We ran DFT-r2SCAN on ε-NiIn and found that its cell volume per atom is 17 Å^3/atom.
When ZrGe3 in Cmcm is calculated with DFT-r2SCAN, the cell volume per atom is 18 Å^3/atom.
We ran DFT-r2SCAN on Hf2OsZn in P4/mmm and found that its cell volume per atom is 17 Å^3/atom.
We ran DFT-r2SCAN on Hf18Mo8B3 in C2/m and found that its cell volume per atom is 19 Å^3/atom.
As measured, YIn3 (Pm-3m) has a volume of 24.33 Å³/atom (diffraction). When AuCu3-type YIn3 in Pm-3m is calculated with DFT-r2SCAN, the cell volume per atom is 25 Å^3/atom.
We ran DFT-r2SCAN on Hf9HgSn2 in P4/mmm and found that its cell volume per atom is 21 Å^3/atom.
We ran DFT-r2SCAN on Zn5Mn4O9 in Cmc21 and found that its cell volume per atom is 12 Å^3/atom.
We ran DFT-r2SCAN on ditantalum silicide (Ta2Si) in P63/mmc and found that its cell volume per atom is 17 Å^3/atom.